How well do first-principles methods describe BaAl2Si3O4N4 (Cmc21)?

### Volume
| source | value | notes |
|---|---|---|
| DFT-r2SCAN | 13.15 Å³/atom | calculated |
| lab | 13.14 Å³/atom | 298 K, diffraction |